DFT results

Within DFT (LDA), InGa7Se7S [#156] (remark: doubtful: it includes the strain energy of another functional's geometry) is found to have a formation energy of -0.57 eV per atom.
A two-dimensional (2D) nanosheet of molybdenum(IV) sulfide (+1% in-plane uniaxial strain perpendicular to the shortest lattice vector) was studied in DFT-HSE06, where its electron affinity equals 4.32 eV.
MnFe2Al [#139] was studied in DFT-PBEsol, where its shear modulus (Hill average) equals 148.7 GPa, its Young's modulus (Hill average) equals 366.1 GPa, its largest spin moment on one atom equals 2.080 μB, its Poisson's ratio (Hill average) equals 0.231, its longitudinal speed of sound in a polycrystal equals 7.613 km/s and its transverse speed of sound in a polycrystal equals 4.501 km/s.
Within GLLB-SC, GeTi3O8 [#21] is found to have a theoretical smallest direct gap of 4.602 eV.
dimanganese phosphide [#189] was studied in SevenNet-l3i5 (machine-learned potential), where its volume equals 11.6 Å³ per atom. In the lab, Mn2P (P-62m) shows a volume of 12.26 Å³/atom (diffraction).
LiInPI [#160] (at a pressure of 0.5 GPa) was studied in DFT-PBEsol (remark: doubtful), where its hole mass (harmonic mean over directions) equals 0.372 m_e.
Within HSE06@PBE, a sheet of W3S4Se2 (-1.2% biaxial strain in its plane) (remark: doubtful) is found to have an electron affinity of 3.00 eV.
LuSc2N3 [#71] was studied in DFT-PBE, where its volume equals 12.2 Å³ per atom.
ordered Cd0.5Zn0.5S [#160] was studied in MACE-MPA-0 (machine-learned potential), where its energy relative to the P-4m2 order equals 14.77 meV/atom.
Within HSEsol, ordered W0.5Mo0.5Se2 [#187] is found to have a theoretical smallest direct gap of 1.701 eV. In experiments on W0.5Mo0.5Se2 (alloy, P63/mmc), the smallest direct gap is 1.6 eV (80 K, reflectance).
MoTaSe4 [P-6m2] was studied in SevenNet-l3i5 (machine-learned potential) (remark: doubtful: it includes the strain energy of another functional's geometry), where its formation energy equals -0.71 eV per atom.
Within DFT-PBEsol, ordered Sn0.4Si0.6 [#44] (biaxial ε_∥ = -0.5%, (100) plane) is found to have a density of states within about 0.2 eV of the Fermi level of 0.051 states/eV per atom, an energy relative to the unstrained cell of 0.550 meV/atom and a mean in-plane stress, positive in tension of -0.715 GPa.
Within HSE06@PBE, cubic rubidium cadmium trifluoride [#221] (+1.5% shear deformation between [001] and [110]) is found to have a theoretical smallest direct gap of 6.913 eV.
Within DFT-PBEsol, Rb2LiRhBr6 [#164] is found to have a theoretical band gap of 1.36 eV.
ZrReSe3Te [#156] (at a pressure of 6 GPa) was studied in r2SCAN+D3(BJ), where its lattice constant a equals 3.486 Å, its lattice constant c equals 12.32 Å, its density equals 8.220 g/cm³, its mean distance to the nearest neighbour equals 2.604 Å and its mean distance from the Zr site to its 6 nearest neighbours equals 2.732 Å.
BN [Fmm2] (+1.5% biaxial strain in the (010) plane, other dimensions held) was studied in HSE06@PBE, where its theoretical band gap equals 4.56 eV. Measurements on unstrained BN (phase not stated) find a band gap of 6.0 eV.
BaPdNiAs2 [#119] (biaxial ε_∥ = +1%, (110) plane) was studied in RPBE, where its volume equals 22.7 Å³ per atom.
Within WC, MnFe2Pd3 [#123] is found to have a density of states within about 0.2 eV of the Fermi level of 0.729 states/eV per atom, a spin polarisation near the Fermi level of -59.88 % and a largest spin moment on one atom of 3.817 μB.
A two-dimensional (2D) nanosheet of TaMoO4 (in-plane strain: +1.5%, biaxial) was studied in DFT-PBEsol, where its work function equals 7.25 eV.
CaCu5-type LaCo5 was studied in DFT-PBEsol, where its volume equals 13.9 Å³ per atom. When it is measured, the volume is 14.96 Å³/atom (diffraction).
CoNiIn2 [#123] (biaxial ε_∥ = -2.4%, (001) plane) was studied in DFT-PBEsol (remark: without LO-TO splitting), where its highest zone-center phonon equals 205 cm⁻¹.
TaVN2 [#174] (at a pressure of 4.5 GPa) was studied in DFT-PBE, where its lattice constant a equals 5.058 Å, its lattice constant c equals 5.615 Å, its density equals 10.41 g/cm³, its mean distance to the nearest neighbour equals 2.010 Å, its shortest distance from V to its first shell of neighbours equals 1.923 Å and its longest distance from V to its first shell of neighbours equals 2.077 Å.
AlNi [#123] (at the lattice parameters of AlCu) was studied in DFT (LDA), where its magnetic moment equals 0.00 μB per atom.
ordered AlTe0.5Se0.5 [#8] was studied in PET-OMat-S+D3(BJ) (machine-learned potential) (remark: without LO-TO splitting), where its highest zone-center phonon equals 446 cm⁻¹.
SrPb2TeO6 [#225] was studied in SevenNet-l3i5 (machine-learned potential) (remark: without LO-TO splitting), where its highest zone-center phonon equals 747 cm⁻¹.
Within DFT-PBE, Sr2Mn3P4 [#72] is found to have a lattice constant a of 11.09 Å, a lattice constant b of 11.31 Å and a lattice constant c of 5.401 Å.
Within MACE-MPA-0 (machine-learned potential), Zn2LaSbO6 [#148] is found to have an elastic constant C44 of 41.10 GPa, a Poisson's ratio (Hill average) of 0.339, a longitudinal speed of sound in a polycrystal of 5.695 km/s, a transverse speed of sound in a polycrystal of 2.809 km/s and an elastic Debye temperature of 389.8 K.
ordered In0.75Al0.25P [#215] (biaxial ε_∥ = -2.4%, (001) plane) was studied in WC, where its volume equals 23.4 Å³ per atom.
ordered InSe0.75S0.25 [#156] was studied in DFT (LDA) (remark: doubtful: the gap is so narrow that the bands may be inverted), where its hole mass (harmonic mean over directions) equals 0.093 m_e.
GaAlS3 [#8] was studied in PW91, where its formation energy equals -0.83 eV per atom.
Within revPBE+D3(BJ), anatase-type stannic oxide [#141] (biaxial ε_∥ = +2.4%, (001) plane) is found to have an electron effective mass of 0.24 electron masses. As measured, unstrained SnO2 (P42/mnm) has an electron mass of 0.3 m_e (density-of-states).
Within PET-OMAD-S (machine-learned potential), K2GeF6 [P-3m1] (+1.5% uniaxial strain along [0001]) is found to have a volume of 14.4 Å³ per atom. As measured, unstrained K2GeF6 (P-3m1) has a volume of 14.13 Å³/atom (diffraction).